Formula & Space group & Case & measured & Functional & Remark & Result \\
\hline
wurtzite GaN & P6$_{3}$mc & - & zone-centre TO phonon 532 cm⁻¹ (wurtzite, 298 K, A1, Raman) & r2SCAN+D4 & the highest polar mode's & Γ-point TO mode frequency 562 cm^-1 \\
tetragonal AuCsCl$_{3}$ perovskite & - & - & a = 7.49, c = 10.87 Å (tetragonal perovskite superlattice) & vdW-DF2 & - & lattice parameter along the a axis 7.672 Å; unit-cell edge length c 11.199 Å \\
CdTm$_{2}$S$_{4}$ thiospinel & - & based on the r2SCAN crystal structure & band gap 2.4 eV (spinel) & an optimally tuned hybrid & 4f levels left out & calculated min. direct gap 2.79 eV \\
NbAlSr$_{2}$O$_{6}$ & Fm$\bar{3}$m & - & a = 7.786 Å (experimental cell edge) & LDA & - & lattice parameter along the a axis 7.692 Å \\
Rh2FeSn & I4/mmm & - & a = 4.15, c = 6.912 Å (tetragonally distorted Heusler, 293 K) & BEEF-vdW & - & lattice parameter along the a axis 4.178 Å; unit-cell edge length c 7.100 Å \\
Bi$_{4}$GeTe$_{7}$ & P$\bar{3}$m1 & - & band gap 0.21 eV (powder, temperature dependence of resistivity in the intrinsic region) & HSE06 & - & calculated band gap E$_{g}$ 1.21 eV \\
haydeeite (Cu$_{3}$MgO$_{6}$H$_{6}$Cl$_{2}$) & - & - & - & r2SCAN+D3 & - & net magnetic moment μ 0.17 μB per atom \\
FeB-type TiB & - & - & formation enthalpy -38.3 kcal/mol, or -0.83 eV/atom (298 K, high-temperature equilibrium) & r2SCAN+D4 & - & enthalpy of formation -0.93 eV/atom \\
Bi$_{12}$GeO$_{20}$ & I23 & - & C44 25.5 GPa (single crystal, constant electric field) & revPBE & - & stiffness matrix element C33 86.3 GPa; stiffness matrix element C44 14.5 GPa; stiffness matrix element C66 14.5 GPa \\
CsCuZrS3 & Cmcm & - & a = 3.781 Å (single crystal, 293 K, single-crystal X-ray diffraction, on the paper's own axes) & LAK & - & lattice parameter along the a axis 3.839 Å; b-axis length 15.580 Å; unit-cell edge length c 9.976 Å \\
Gd3Ga5O12 & Ia-3d & - & C44 90.3 GPa (garnet, single crystal, 293 K) & PBE+D3 & - & stiffness matrix element C33 258 GPa; stiffness matrix element C44 81.3 GPa; stiffness matrix element C66 81.3 GPa \\
TbVO4 & I41/amd & - & - & optB86b-vdW & - & enthalpy of formation -3.21 eV/atom \\
HgBaS$_{2}$ & Pmc2$_{1}$ & - & volume 27.86 Å³/atom (296 K, diffraction) & rVV10 & - & average volume per atom 28.6 A^3/atom \\
carobbiite (KF) & - & - & refractive index 1.38 (at 300 nm) & HSE06 & of the electrons alone, at long wavelengths & refractive index 1.37; birefringence δ 0.000 \\
USi2 & I41/amd & - & formation enthalpy -128.1 kJ/mol (tellurium reaction calorimetry) & PET-OMat (a learned potential that was trained on PBE), at its own relaxed structure and not DFT's & - & enthalpy of formation -0.33 eV/atom \\
orthorhombic bixbyite Mn$_{2}$O$_{3}$ & - & - & a = 9.405, b = 9.423, c = 9.416 Å (diffraction, on the paper's own axes) & HSE06 & - & lattice parameter along the a axis 9.410 Å; b-axis length 9.462 Å; unit-cell edge length c 9.366 Å \\
orthorhombic CaGeO$_{3}$ perovskite & - & - & volume 10.32 Å³/atom (diffraction) & RPBE & - & average volume per atom 11.1 A^3/atom \\
trirutile-type Ta$_{2}$NiO$_{6}$ & - & geometry: r2SCAN+U & - & HLE17 & - & calculated band gap E$_{g}$ 2.62 eV \\
α-Fe2O3 & R-3c & - & formation enthalpy -821.3 kJ/mol, or -1.702 eV/atom (α, 298 K) & vdW-DF-cx & - & enthalpy of formation -1.39 eV/atom \\
WCl$_{4}$ & C2/m & - & formation enthalpy -443.1 kJ/mol (298 K) & PBE & - & enthalpy of formation -0.88 eV/atom \\
Ir$_{2}$S$_{3}$ & Pbcn & - & formation enthalpy -56 kcal/mol (298 K) & r2SCAN+rVV10, corrected for spin-orbit coupling & - & enthalpy of formation -0.51 eV/atom \\
Cd$_{4}$As$_{2}$Br$_{3}$ & Pa$\bar{3}$ & - & - & B3LYP & - & calculated band gap E$_{g}$ 1.93 eV \\
tetradymite-type Sb2Te2Se & R-3m & - & - & r2SCAN0 & - & enthalpy of formation -0.17 eV/atom \\
η-Ni$_{3}$Ti & - & - & formation enthalpy -140 kJ/mol, or -0.363 eV/atom (D024) & HSE06+D3 & - & enthalpy of formation -0.48 eV/atom \\